Computed values

r2SCAN+D4 run on 3R-gallium selenide finished: cell volume per atom = 25 Å^3/atom; vs experiment: GaSe (P63/mmc): volume 24.24 Å³/atom (diffraction)
r2SCAN run on VSi [P213] finished: E_f = -0.5 eV/atom
r2SCAN run on NaCl-type copper(I) bromide finished: net magnetic moment μ = 0.0 μB/atom
PBEsol, of the electrons alone run on cesium phosphate [R3m] finished: RI = 1.716, birefringence magnitude = 0.012
r2SCAN run on GaSi2P [R3m] finished: net magnetic moment μ = 0.0 μB/atom
anisotropic Eliashberg theory in PBEsol run on PtSbSe [P213] finished: Tc obtained by solving the anisotropic Eliashberg equations = 0.8 K
PBEsol run on VWP2 [Imm2], wavelength: 633, thickness: 10 finished: minimum plasma frequency over polarization directions = 4.01 eV, reflectance at 633 nm = 52 %, LSPR quality factor −ε′/ε″ (λ = 633 nm) = 0.00, CIELAB lightness = 77, color coordinate a* = -1, CIE b* = 6
r2SCAN+rVV10 run on Tl2Bi2SnO6 [P-3] (remark: without LO-TO splitting) finished: top zone-centre optical mode = 606 cm^-1
r2SCAN+rVV10 run on CoTeSeBr2 [Pm] finished: cell volume per atom = 25 Å^3/atom
DD-r2SCANH with spin-orbit coupling run on Cs2AgBiCl6 double perovskite [Fm-3m] finished: Eg^dir − Eg (DD-r2SCANH) = 0.46 eV
r2SCAN run on PdBrF [P2/c] finished: high-frequency dielectric constant = 7.08
r2SCAN, from the optical spectrum run on LiAlB4 [P6/mmm] finished: Drude plasma energy ħω_p = 6.65 eV
r2SCAN+rVV10 run on NaBa3SiSb [P21/m] finished: E_f = -0.7 eV/atom
r2SCAN run on Hf2Zr3NiBi3 [P63/mcm] finished: theoretical density = 11.27 g cm⁻³, cohesive energy Ec = 4.99 eV/atom, electronic DOS g(EF) = 0.611 per eV per atom
r2SCAN+U run on Li2NiF6 [P312] finished: bulk modulus B = 47 GPa
Boltzmann equation in PBEsol run on La4O4TeSe [P4/mmm], temperature: 300 finished: average phonon thermal conductivity at 300 K from Boltzmann transport with the PBEsol functional = 6.34 W m⁻¹ K⁻¹
DD-r2SCANH with spin-orbit coupling run on Sr2BiTaO6 [P21] finished: Eg^dir − Eg (DD-r2SCANH) = 0.10 eV
r2SCAN+rVV10 run on potassium trifluorostannate(II) [Pmmn] finished: E_f = -2.7 eV/atom
r2SCAN, for the best-conducting or the mean polarisation run on L12 YPd3 [Pm-3m] finished: photon energy at which the interband ε2 reaches 1 for the best-conducting or the mean polarization = 0.93 eV, lowest plasmon energy for the electric field along the most conductive direction or averaged over directions = 0.95 eV
PBEsol run on BaCaHg [I4mm], wavelength: 532, thickness: 10 finished: C* value in CIELAB colour space = 5, solar absorptivity of a planar surface = 37 %, luminous transmittance in daylight (10 nm film) = 41 %, hyperbolic bandwidth = 0.00 eV, reflectance difference between polarizations at 532 nm = 6 points
a model fitted to full electron-phonon transport (PBEsol, on bands fitted to HSE06's) run on Li3Zn2SbO6 [C2/m], carriers: electrons finished: maximum n-type power factor (direction-averaged, from a model fitted to full matrix elements) = 3.0 μW/(cm K²)
linear response in PBEsol run on NaCdPb [P4/nmm] finished: electron-phonon coupling strength = 0.42
r2SCAN run on LiSrIBr2 [P63/mmc] (remark: without LO-TO splitting) finished: top zone-centre optical mode = 291 cm^-1
r2SCAN run on ordered Mg0.5Zn0.5P [P4/mmm] finished: solar absorptivity of a planar surface = 29 %, LSPR quality factor −ε′/ε″ (λ = 532 nm) = 0.66, reflectance at 532 nm = 53 %, luminous transmittance in daylight (10 nm film) = 53 %
the learned potential PET-MAD (at r2SCAN's structures) run on LiZnGa [Pnma] finished: MLIP formation energy = -0.244 eV/atom, signed distance above the hull of other stoichiometries by a machine-learned interatomic potential = 34 meV per atom, ML-potential pressure P at the DFT lattice parameters = 0.0 GPa
r2SCAN run on Ni3Si7P10 [Pmm2] finished: theoretical density = 3.28 g cm⁻³, energy relative to the most stable decomposition products = 33 meV per atom, cohesive energy Ec = 4.30 eV/atom, electronic DOS g(EF) = 0.16 per eV per atom
PBEsol run on half-Heusler ZrRuSb finished: smallest principal value of the phonon-limited resistivity tensor at 300 K = 55.84 μΩ cm, maximum-to-minimum directional resistivity ratio = 1.00, ρph(77 K) from Ziman's resistivity formula = 9.16 μΩ cm, temperature coefficient of resistivity (TCR) due to electron-phonon scattering at 300 K = 0.36 % per K, τ_Drude(300 K) = 5.3 fs, Drude plasma frequency ωp from PBEsol = 4.08 eV
rev-vdW-DF2 run on beta-lead(II) oxide finished: cell volume per atom = 20 Å^3/atom; vs experiment: volume 19.08 Å³/atom (diffraction)
PBEsol run on HfVNiRh5 [P4/mmm] finished: theoretical density = 12.25 g cm⁻³, electronic DOS g(EF) = 0.66 per eV per atom
r2SCAN+rVV10 run on Na2LiI3 [Cmc21] finished: wavenumber of the lowest optical phonon at the Γ point = 23 cm^-1, ω_max(Γ) with LO–TO splitting = 310 cm^-1, mean infrared-active phonon frequency = 117 cm^-1
PBEsol run on BaZnSb8 [P4/nmm] finished: theoretical density = 6.80 g cm⁻³, electronic DOS g(EF) = 0.40 per eV per atom
HSE06 run on rhombohedral cesium lead fluoride finished: computed band gap = 4.8 eV